crystal	space group	case	functional	remark	volume [Å³/atom]	experiment
Sb$_{4}$N$_{3}$F$_{3}$	C2/m, #12	at 12 GPa	PBEsol	-	13.1	-
TaSi2Ge3	P3m1	-	PET-OMat-S (machine-learned potential)	-	22.8	-
Sc$_{5}$InN$_{6}$ (scandium indium nitride)	Cmmm, #65	-	r2SCAN	-	11.7	-
SnGe3O8	C2/m	-	PBE	-	10.4	-
β-Ti$_{3}$Au	Pm-3n, #223	+2% biaxial strain in the (001) plane	r2SCAN	-	16.9	unstrained Ti3Au (Pm-3n): volume = 16.54 Å³/atom (diffraction)
Fe	I4/mmm	-	LDA	doubtful	9.6	Fe (Im-3m): volume = 11.78 Å³/atom (diffraction)
Ca$_{3}$BaO (calcium barium oxide)	Pm-3m, #221	-	PBEsol	-	29.3	-
V2TaMoP4	P-6m2	-2% biaxial strain in the (0001) plane	PET-MAD-S 1.6 (machine-learned potential)	-	13.8	-
gaspéite (NiCO$_{3}$)	-	-	RPBE+U	not the ground state	9.7	volume = 8.98 Å³/atom (diffraction)
Mo-Ag compound MoAg	Cmmm, #65	+1% biaxial strain in the (100) plane	r2SCAN	-	16.2	-
TeSe3	Fmmm	-	MACE-MPA-0 (machine-learned potential)	-	25.6	-
GeSc$_{2}$Se$_{2}$Te$_{2}$	I-4m2, #119	-1.2% biaxial strain in the (001) plane	LDA	-	24.1	-
LiNi$_{5}$F$_{12}$ (lithium nickel fluoride)	Cmmm, #65	-	PBE+U	-	11.1	-
PtCoB$_{2}$ (platinum cobalt boride)	I-4m2, #119	+1% biaxial strain in the (001) plane	PBE	-	9.5	-
Fe-Pd compound FePd	P6$_{3}$/mmc, #194	-	PBEsol	-	13.2	-
Si$_{3}$GeSn$_{2}$	Imm2, #44	-0.8% uniaxial strain along [001]	PBEsol	-	24.7	-